CuFeV4O12 [P-1], +1% uniaxial strain along [100], other dimensions held by DFT (LDA) (remark: doubtful: the gap is so narrow that the bands may be crossed or inverted) -> calculated E_gap 0.0 eV
WCTe [Cmc2_1, No. 36] by DFT (LDA) -> calculated E_gap 0.0 eV
Y3Si6N11 [P4bm, No. 100] by HSE06@PBE -> calculated E_gap 4.5 eV
Ga3As2Sb [Imm2, No. 44], under biaxial strain of -3% in the (100) plane, other dimensions fixed by DFT-PBE -> calculated E_gap 0.2 eV
Ba2LaTaO6 [R-3, No. 148], -2.25% axial strain along [0001] at fixed cross-section by HSE06@PBE -> calculated E_gap 5.3 eV
lutetium oxyselenide [P-3m1, No. 164] by HSE06+D3(BJ) -> calculated E_gap 3.1 eV
Cd3ZnSe4 [Cm, No. 8], -2% (010) biaxial strain by DFT-PBEsol -> calculated E_gap 0.6 eV
orthorhombic barium hydride, +2.4% axial strain along [100] at fixed cross-section by HSE06@PBE -> calculated E_gap 3.8 eV
CaPbTi2O6 [Pmm2, No. 25] by DFT-PBE -> calculated E_gap 2.4 eV
CaI2, sheet by DFT-PBEsol -> calculated E_gap 3.7 eV
Cs2TiCl6 [Fm-3m], at 2 GPa by TPSS -> calculated E_gap 2.4 eV; vs measured: Cs2TiCl6 (Fm-3m): optical gap 2.54 eV (film, optical absorption onset)
WMo3N4 [P63mc], -1% biaxial strain in the (0001) plane by WC -> calculated E_gap 0.0 eV
ZrNbN2 [P4/mmm, No. 123], -2.4% (110) biaxial strain by DFT-PBE -> calculated E_gap 0.0 eV
Pb2HfSnO6 [P4/mmm] by HSE06@PBE -> calculated E_gap 3.6 eV
KLiTa2O6 [R3, No. 146], under biaxial strain of +1.5% in the (0001) plane, other dimensions fixed by hybrid DFT (HSE06) -> calculated E_gap 4.1 eV
L12 triiron aluminide [Pm-3m, No. 221], antiferromagnetic order between adjacent (111) planes by r²SCAN+rVV10 -> calculated E_gap 0.0 eV; vs measured: Fe3Al (Fm-3m): band gap 0 eV (metallic, no gap)